DFT results

Ir1 Li1 S2 in P3̄m1 / MACE-MPA-0+D3(BJ) (machine-learned potential) / bulk modulus: 70 GPa
niobium(IV) sulfide (NbS₂) in R3̄m / DFT-LDA / density of states within about 0.2 eV of the Fermi level: 0.636 states/eV per atom / mean Fermi velocity: 4.184 10⁵ m/s
Al1 Ga2 In5 N8 in P3m1, under +1.12% shear between [11̄00] and [112̄0] / HSE06 hybrid DFT / computed band gap: 1.3 eV
alpha-tungsten(VI) chloride, under +2.25% shear between [11̄00] and [112̄0] / MACE-MPA-0+D3(BJ) (machine-learned potential) / energy relative to the unstrained cell: 0.428 meV/atom / shear stress: 0.221 GPa
Hf2ZrTiO8 in C2/m, +1.5% biaxial strain in the (001) plane / HSE06 hybrid DFT / computed band gap: 4.1 eV
manganese aluminium boride MAB phase in Cmmm, ε_biax = +1.2% in the (001) plane / DFT (PBEsol) / density of states within about 0.2 eV of the Fermi level: 0.546 states/eV per atom / spin polarisation near the Fermi level: 17.67 % / largest spin moment on one atom: 0.400 μB / energy relative to the unstrained cell: 4.326 meV/atom / mean in-plane stress, positive in tension: 6.349 GPa [experimental value: unstrained Mn2AlB2 (Cmmm): ordered moment = 0.71 μB (for Mn, 1.6 K, neutron powder diffraction)]
Al1 Cs1 S2 in C2/c, uniaxial [010] strain of -0.75% / DFT (PBEsol) / computed band gap: 3.5 eV
WSSe in P-3m1 / rev-vdW-DF2 / volume: 19 Å³ per atom
Ni3CuAl6 in P3m1 / LAK (remark: doubtful: it includes the strain energy of another functional's geometry) / energy of formation: -0.5 eV per atom
Cu7 Ni5 in P3m1, ε_biax = -2.4% in the (0001) plane / PET-OMat-S (machine-learned potential) / volume: 11 Å³ per atom
C₁₈H₁₀Cl₂N₂O₄ in P2₁/c / r²SCAN+D3(BJ) / volume: 10 Å³ per atom [experimental value: volume = 10.73 Å³/atom (305 K, diffraction)]
Sr2NiI in P21/m / DFT (PBEsol) / density of states within about 0.2 eV of the Fermi level: 0.595 states/eV per atom
Na2 Nb2 S1 Se3 in P3m1 / r2SCAN meta-GGA / energy of formation: -1.3 eV per atom
Cs2LuScS4 in R-3m / r2SCAN meta-GGA / energy of formation: -2.1 eV per atom
Ge3 La3 Ru2 in C2/m, +2% biaxial (010) strain at constant perpendicular cell length / r2SCAN meta-GGA / mean distance to the nearest neighbour: 2.730 Å / shortest distance from Ge to its first shell of neighbours: 2.404 Å / longest distance from Ge to its first shell of neighbours: 3.833 Å
Co2 Pt5 Zr1 in I4/mmm / EAM (force field) / volume: 15 Å³ per atom
Al4 Cd1 Mg1 Y6 in P4/mmm / MACE-MPA-0 (machine-learned potential) / bulk modulus: 55 GPa
S2 Sb1 in C2/m, ε_biax = -1.5% in the (001) plane / rev-vdW-DF2 / hole mass (harmonic mean over directions): 0.316 m_e / energy relative to the unstrained cell: 3.325 meV/atom / mean in-plane stress, positive in tension: -1.487 GPa
potassium manganese trichloride (KMnCl₃) in Pm3̄m, external pressure of 4 GPa / PBEsol+DMFT / largest lasting moment of a d shell in the paramagnet: 4.815 μB / largest instantaneous moment of a d shell: 4.833 μB
D022 VPt₃ in I4/mmm / r2SCAN meta-GGA / density of states within about 0.2 eV of the Fermi level: 0.757 states/eV per atom / mean Fermi velocity: 4.009 10⁵ m/s / spin polarisation near the Fermi level: 42.67 % / shear modulus (Hill average): 121.8 GPa / Young's modulus (Hill average): 315.2 GPa / elastic constant C11: 364.2 GPa
Ca1 Co1 Ge2 Ni1 in I4̄m2, ε_biax = -3% in the (001) plane / r2SCAN meta-GGA / net moment: 0.2 μB per atom
Hg3 S4 Sn1 in Pm3̄m / DFT (PBEsol) / density: 8.387 g/cm³ / mean distance to the nearest neighbour: 2.759 Å / lattice constant a: 5.518 Å / mean distance from the Hg site to its 6 nearest neighbours: 2.759 Å
C₃H₁₂AlN in R3m / HSE06+D3 / computed smallest direct gap: 6.821 eV
La1 Lu1 Se3 in Pnma / sX-LDA / computed band gap: 2.4 eV